Calculated properties

Compound  Symmetry  measured  Functional  Computed minimum vertical band gap [eV]
TiO2  P4_2/nmc, No. 137  TiO2 (anatase, I41/amd): smallest direct gap = 3.98 eV (experiment quoted from earlier work)  GGA-PBE  2.513